compound  space group  system  functional  remark  cell volume per atom [Å^3/atom]  measured
As$_2$CsK$_2$Rb$_3$  P3m1  +1% strain applied along the [0001] axis  PBEsol  -  40.6  -
Co$_2$CuIn$_6$Pd$_3$  R$\bar{3}$  -  SevenNet-l3i5 (machine-learned potential)  -  19.8  -
Ag$_2$LaSb$_2$Sr  P$\bar{3}$m1  -  optPBE-vdW  -  28.4  -
ordered Cd$_{0.5}$Hg$_{0.5}$Te  Pmm2  -  HISS  -  34.7  -
ordered Ge$_{0.25}$Si$_{0.75}$  P$\bar{6}$m2  -  LDA  -  20.0  -
NiAl3  C2/m  -  PBEsol  -  13.9  -
TiOsTe  F-43m  -  r2SCAN+rVV10  -  19.2  -
NiAs-type BiRh  -  -  MACE-MPA-0 (machine-learned potential)  -  21.4  volume 20.55 Å³/atom (diffraction)
Al$_4$In$_2$P$_3$Sb$_3$  P3m1  biaxially strained by -1% in the (11$\bar{2}$0) plane  r²SCAN  -  26.2  -
As$_2$H$_2$O$_6$Zr  P$\bar{3}$  -  HSE06+D3  -  13.4  -
Hf$_3$O$_8$Si  P$\bar{4}$3m  -  LDA  -  10.1  -
PbO$_2$ (lead dioxide)  C2/m  +3% strain applied along the [010] axis  HSE06  -  14.7  unstrained PbO2 (P42/mnm): volume 13.87 Å³/atom (diffraction)
RhCu2Sn  C2/m  -  HISS  -  14.3  -
trigonal Hg4SSeTe2  P3m1  -  PBEsol  -  30.7  -
AlCdCuS$_3$  Cm  -  MACE-MPA-0 (machine-learned potential)  -  21.1  -
Al$_4$GaPSb$_4$  R3m  biaxially strained by +3% in the (0001) plane  r²SCAN  -  28.7  -
HfMgPd$_2$  Fm$\bar{3}$m  biaxially strained by +1% in the (111) plane  PBEsol  -  16.9  -
Au$_5$V  P4/mmm  -  TM  not the ground state; doubtful  16.4  -
CuIr  P4/nmm  -  PBEsol  -  12.8  -
GaO$_3$Sb  Pcca  -  HSE06  -  13.5  -
GeIn$_4$S$_2$Sn  I$\bar{4}$  -  OFR2  -  28.9  -
cubic antiperovskite Ca$_3$GeO  Pm$\bar{3}$m  external pressure of 2 GPa  r²SCAN  -  20.2  Ca3GeO (Pm-3m) at ambient pressure: volume 21.14 Å³/atom (diffraction)
Sc2SeTe  R3m  -  PET-OMat-S (machine-learned potential)  -  23.4  -
CaIr$_2$Zr$_2$  I4/mmm  biaxially strained by -1.5% in the (001) plane  rev-vdW-DF2  -  22.2  -
Ga$_4$HgP$_4$Te  R3m  -  HISS  -  22.3  -
Ni3SbSn2  P6/mmm  -  LDA  -  16.4  -
Al$_3$Pd$_2$Pt  P4/mmm  -  r2SCAN+rVV10  -  14.2  -
AlGeTe  R$\bar{3}$m  -  LDA  -  27.2  -
PbSi7  Cm  -  GFN1-xTB (tight binding)  -  24.0  -
STe$_5$Zn$_6$  Cm  -  rVV10  -  27.7  -
ordered Sn$_{0.8}$Ge$_{0.1}$Si$_{0.1}$  I$\bar{4}$  -  LDA  -  30.2  -
ordered In$_{0.2}$Ga$_{0.8}$As  I$\bar{4}$m2  -  PET-OMat-S (machine-learned potential)  -  24.9  -